Calculated properties

Formula  Space group  Case  Method  Remark  Result  observed
Mn3SnN  R-3m  at 16 GPa  DFT-PBE  -  a-axis length 5.322 Å; cell parameter along the c axis 6.738 Å; theoretical density 8.967 g/cm3; nearest-neighbor distance averaged over all atoms 2.055 Å; smallest first-neighbour distance of nitrogen 1.903 Å; longest N bond length in the first coordination shell 1.903 Å  -
GaAlO3  No. 160  -1.6% (11-20) biaxial strain  DFT-PBE  -  average volume per atom 10 Å³ per atom  -
RuCoNiAl6  No. 156  -  DFT-PBE  -  average volume per atom 16 Å³ per atom  -
NbWSi4  Amm2  +2.4% biaxial strain in the (010) plane, other dimensions held  DFT-PBE  doubtful  E_strained − E_unstrained 19.73 meV per atom  -
MoWAl  No. 107  using the MoCrAl cell parameters  optB88-vdW  -  density of electronic states g(E) within roughly 0.2 eV on either side of the Fermi level 0.879 states/eV per atom; Fermi-surface average of vF 3.108 10⁵ m/s  -
NbWGe2  Pmmm  at 3 GPa  DFT-PBEsol  -  calculated VBM–CBM gap 0.0 eV  -
Ga3AsSb2  No. 119  -  DFT (r2SCAN)  -  calculated VBM–CBM gap 0.3 eV  -
alpha-Sn  Fd-3m  -0.8% uniaxial strain along [001]  GFN1-xTB (tight binding)  -  average volume per atom 34 Å³ per atom  unstrained Sn (Fd-3m): volume 34.19 Å³/atom (diffraction)
Ni2CoPd  P-6m2  -  SevenNet-0 (machine-learned potential)  -  c44 48.40 GPa; polycrystalline Poisson's ratio ν (Hill average) 0.358; longitudinal wave velocity of the polycrystalline aggregate 5.356 km s⁻¹; shear sound speed (polycrystalline) 2.518 km s⁻¹; Debye temperature from elastic wave velocities 366.8 K  -
ordered HfS1.5Se0.5  -  2D sheet, uniaxial strain εyy = +3%, y in-plane and ⊥ shortest lattice vector  HSE06@PBE  -  CBM depth below vacuum 4.6 eV  -
CuAl  No. 221  -  DFT-PBEsol  -  average volume per atom 13 Å³ per atom  CuAl (C2/m): volume 14.03 Å³/atom (diffraction)
TaPtS2Se2  P-3m1  -1% biaxial strain in the (0001) plane  PBE+D3(BJ)  -  density of electronic states g(E) within roughly 0.2 eV on either side of the Fermi level 0.334 states/eV per atom; E_strained − E_unstrained 2.464 meV per atom; mean biaxial stress (tension positive) -1.972 GPa  -
beta-Si3N4  -  relaxed from P63/m  DFT-PBEsol  -  mean electronic dielectric constant ε∞ 4.329  electronic permittivity 4
ordered W0.5Mo0.5Te2  No. 164  under uniaxial strain of +2% in the [0001] direction, other dimensions fixed  rev-vdW-DF2  -  E_strained − E_unstrained 1.169 meV per atom; tension-positive uniaxial stress 0.780 GPa  -
ordered Cd0.5Zn0.5S  No. 115  -  DFT-PBE  -  relative energy E_rel (reference: R3m structure) -13.85 meV per atom  -
Sr3AlNbO7  I4mm  +0.5% biaxial strain in the (001) plane  rSCAN  -  calculated Eg (direct) 0.919 eV  -
AlBAs2  P-6m2  -  vdW-DF-C09  doubtful  density of electronic states g(E) within roughly 0.2 eV on either side of the Fermi level 0.083 states/eV per atom  -
AgSbS2  No. 47  -  DFT-PBEsol  -  lowest Γ-point phonon frequency excluding acoustic modes (imaginary reported as negative) 38.33 cm^-1  -
ordered In0.4Ga0.2Al0.4As  No. 8  -  DFT-PBEsol  -  ΔHf -0.3 eV atom⁻¹  -
IrNiCu  No. 156  -  DFT (r2SCAN)  -  calculated VBM–CBM gap 0.0 eV  -
ordered HgS0.5Se0.25Te0.25  No. 156  -2% (11-20) biaxial strain  Stillinger-Weber (force field)  -  E_strained − E_unstrained 5.454 meV per atom; mean biaxial stress (tension positive) -1.587 GPa  -
InP  No. 166  -  PET-MAD-S 1.6+D3(BJ) (machine-learned potential)  -  polycrystalline shear modulus in the Voigt-Reuss-Hill approximation 28.90 GPa; Young's modulus (Voigt–Reuss–Hill average) 75.13 GPa; c11 102.6 GPa; c12 44.98 GPa; c13 31.99 GPa; c33 142.9 GPa  InP (F-43m): shear modulus 34 GPa, Young's modulus 89 GPa
Fe2PtCo  No. 47  -  MACE-MPA-0 (machine-learned potential)  -  lowest Γ-point phonon frequency excluding acoustic modes (imaginary reported as negative) 115.5 cm^-1  -
fluorite-type PtAl2  Fm-3m  on the lattice of PtGa2  DFT (r2SCAN)  -  calculated VBM–CBM gap 0.0 eV  unstrained PtAl2 (Fm-3m): band gap 0 eV (a metal, no gap)